Simulation summary

Task: estimate the revTPSS result for Ca$_{2}$InSbO$_{6}$ [R3, rhombohedral].
Answer: CBM effective mass 0.38 m0

Q: What does hybrid DFT (HSE06) give for Nb$_{4}$Co$_{3}$Ni$_{3}$Cu$_{2}$ [Pm, monoclinic] (-1.6% (001) biaxial strain) (remark: doubtful: this method may have relaxed the cell to another structure than the given one)?
A: The electronic density of states near the Fermi level (within about 0.4 eV) is 0.789 states/eV per atom.

Q: What does rVV10 give for C$_{18}$H$_{8}$N$_{4}$O$_{2}$ [C2/m, monoclinic] (external pressure of 4 GPa) (remark: without LO-TO splitting)?
A: The top zone-centre optical mode is 3159 cm-1.

Q: What does r2SCAN+D3(BJ) give for KrF$_{3}$ [P2$_{1}$/c, monoclinic]?
A: The unit-cell parameter a is 6.099 angstrom, the lattice constant b is 7.139 angstrom, the lattice parameter c is 5.972 angstrom, the ρ is 3.598 g/cc, the average nearest-neighbor distance ⟨d$_{NN}$⟩ is 1.881 angstrom and the angle between the a and c axes of the conventional cell is 91.57 degrees.

Task: estimate the GLLB-SC result for MgCdS2 [P3m1] (-1% biaxial strain in the (10-10) plane).
Answer: computed E$_{g}$ 3.61 eV

Task: estimate the DFT (r2SCAN) result for MgGe$_{2}$Sn$_{2}$O$_{5}$ [Cm, monoclinic] (remark: doubtful: the cell's symmetry or starting geometry may have kept it from a lower structure).
Answer: direction-averaged hole mass m$_{h}$ (harmonic mean) 1.514 m0

Q: What does rVV10 give for 2H-MoTe$_{2}$ ([11-20]–[0001] shear strain: +1.5%)?
A: The ΔE vs. the undeformed cell is 0.301 meV atom⁻¹ and the shear stress component is 0.233 GPa.

Task: estimate the DFT (r2SCAN) result for CsRbAg$_{6}$Te$_{4}$ [C2/m, monoclinic].
Answer: computed E$_{g}$ 2.05 eV

Task: estimate the DFT-PBEsol result for Y5Se7 [C2/m] (on the lattice of Y5S7).
Answer: computed E$_{g}$ 0.00 eV

Q: What does DFT (r2SCAN) give for K2MgIBr3 [Immm] (at 1.5 GPa)?
A: The unit-cell parameter a is 5.187 angstrom, the lattice constant b is 5.586 angstrom, the lattice parameter c is 16.16 angstrom, the ρ is 3.328 g/cc, the average nearest-neighbor distance ⟨d$_{NN}$⟩ is 2.785 angstrom and the average distance from the K site to its 9 nearest neighbors is 3.626 angstrom.

Q: What does DFT-PBEsol give for PbCd5Se4Te2 [P3m1]?
A: The computed E$_{g}$ is 0.34 eV.

Q: What does MS-B86bl give for BaOsSbO6 [P312]?
A: The total magnetic moment per atom is 0.33 μB per atom.

Task: estimate the MACE-MPA-0 (machine-learned potential) result for Cd$_{3}$Hg$_{3}$Se$_{5}$Te [C2/m, monoclinic].
Answer: lowest zone-centre optic mode frequency (negative when imaginary) 22.49 cm-1

Q: What does MACE-MPA-0 (machine-learned potential) give for Zr2MoGe2 [P4/mbm] (+1% biaxial strain in the (100) plane)?
A: The ΔE vs. the undeformed cell is -2.967 meV atom⁻¹ and the half-trace of the in-plane stress tensor (compression negative) is -0.397 GPa.

Q: What does vdW-DF-cx give for CoNi$_{2}$Se$_{4}$ [C2/m, monoclinic]?
A: The computed E$_{g}$ is 0.00 eV.

Measurements on LaGa2 (P6/mmm) find a volume of 23.79 Å³/atom (diffraction).
Task: estimate the SevenNet-l3i5 (machine-learned potential) result for LaGa$_{2}$ [Fd-3m, cubic].
Answer: average volume per atom 22.4 Å³ per atom